At the DFT-r2SCAN level, CaB2C6 (Cmmm) shows an atomic volume of 11.5 Å³/atom.
At the DFT-r2SCAN level, the scandium gallium rhenium oxide Sc<sub>11</sub>Ga<sub>20</sub>ReO<sub>48</sub> (F222) shows an atomic volume of 10.6 Å³/atom.
In experiments on LiC6O5N2H5 (P21/m), the volume is 9.64 Å³/atom (293 K, diffraction). According to r2SCAN+D4, LiC<sub>6</sub>O<sub>5</sub>N<sub>2</sub>H<sub>5</sub> (P2<sub>1</sub>/m) has an atomic volume of 9.1 Å³/atom.
According to r2SCAN+rVV10, the magnesium mercury telluride Mg<sub>2</sub>HgTe<sub>3</sub> (Cc) has an atomic volume of 33.8 Å³/atom.
According to DFT-r2SCAN, Nb4AlSb2 (I4/mcm) has an atomic volume of 19.6 Å³/atom.
According to optB86b-vdW, BiSiTe<sub>3</sub> (P-31m) has an atomic volume of 33.4 Å³/atom.
According to r2SCAN+rVV10, ScNbRu<sub>2</sub> intermetallic (Fm-3m) has an atomic volume of 15.8 Å³/atom.
At the DFT-HSE06 level, cubic GaSb shows an atomic volume of 28.9 Å³/atom.
As measured, NbTe2 (C2/m) has a volume of 26.20 Å³/atom (diffraction). At the r2SCAN+D4 level, the niobium telluride NbTe<sub>2</sub> (P6<sub>3</sub>/mmc) (nonmagnetic calculation) shows an atomic volume of 27.8 Å³/atom.
At the DFT-r2SCAN level, LaMg2PN4 (I-42m) shows an atomic volume of 12.3 Å³/atom.
According to r2SCAN+rVV10, Zn<sub>2</sub>NBr (Pnma) has an atomic volume of 17.8 Å³/atom.
At the DFT-r2SCAN level, Ta<sub>8</sub>Fe intermetallic (I4/mmm) shows an atomic volume of 17.3 Å³/atom.
In experiments on La2WO6 (Pmn21), the volume is 15.04 Å³/atom (298 K, diffraction). According to DFT-r2SCAN, La2WO6 (Pmn21) has an atomic volume of 15.1 Å³/atom.
In experiments on AgNO3 (Pbca), the volume is 12.97 Å³/atom (diffraction). At the DFT-r2SCAN level, AgNO<sub>3</sub> (R3c) shows an atomic volume of 12.6 Å³/atom.
According to DFT-r2SCAN, the hafnium titanium antimonide Hf<sub>3</sub>Ti<sub>2</sub>Sb<sub>3</sub> (P6<sub>3</sub>/mcm) has an atomic volume of 20.2 Å³/atom.
At the DFT-PBEsol level, the scandium niobium nitride ScNb<sub>31</sub>N<sub>32</sub> (Pm-3m) shows an atomic volume of 10.5 Å³/atom.
At the DFT-r2SCAN level, the cesium cadmium phosphide CsCdP (P4/nmm) shows an atomic volume of 30.0 Å³/atom.
At the revTPSS level, Sc<sub>4</sub>CN (P2/m) shows an atomic volume of 16.9 Å³/atom.
According to DFT-r2SCAN, Ag<sub>16</sub>Mg<sub>8</sub>InGa<sub>7</sub>F<sub>56</sub> (C2/m) has an atomic volume of 13.0 Å³/atom.
According to DFT-r2SCAN, ZrMnRh<sub>2</sub> intermetallic (P4/mmm) has an atomic volume of 15.8 Å³/atom.
According to r2SCAN+rVV10, Pb<sub>3</sub>GeTe<sub>4</sub> (P4/mmm) has an atomic volume of 32.5 Å³/atom.
At the r2SCAN+D4 level, AlAsO3 (R-3) shows an atomic volume of 12.4 Å³/atom.
As measured, CuNbO3 (C2/m) has a volume of 13.54 Å³/atom (diffraction). At the r2SCAN+rVV10 level, the copper niobium oxide CuNbO<sub>3</sub> (C2/m) shows an atomic volume of 13.3 Å³/atom.
According to DFT-r2SCAN, AuLa₃N (Pnma) has an atomic volume of 25.7 Å³/atom.
At the r2SCANh level, the scandium gallium niobium oxide ScGa<sub>3</sub>Nb<sub>12</sub>O<sub>36</sub> (Cm) shows an atomic volume of 12.1 Å³/atom.
In the lab, SrRh6As4 (P-6m2) shows a volume of 15.66 Å³/atom (diffraction). At the DFT-r2SCAN level, the strontium rhodium arsenide SrRh<sub>6</sub>As<sub>4</sub> (P-6m2) shows an atomic volume of 15.8 Å³/atom.
According to DFT-r2SCAN, AuBe<sub>15</sub>Ge<sub>16</sub>P<sub>32</sub> (P-4) has an atomic volume of 17.7 Å³/atom.
According to r2SCANh, Ag<sub>3</sub>PTe<sub>4</sub> (Pmn2<sub>1</sub>) has an atomic volume of 30.4 Å³/atom.
At the optB86b-vdW level, LiAlTe2 (I-42d) shows an atomic volume of 29.9 Å³/atom.
At the DFT-r2SCAN level, Co<sub>8</sub>Ni<sub>23</sub>Sn intermetallic (P4/mmm) shows an atomic volume of 10.9 Å³/atom.
According to DFT-r2SCAN, Pt6CdZn3 (P21/m) has an atomic volume of 15.0 Å³/atom.
At the r2SCAN+rVV10 level, Sc<sub>4</sub>Sb<sub>3</sub>Se (R-3m) shows an atomic volume of 23.9 Å³/atom.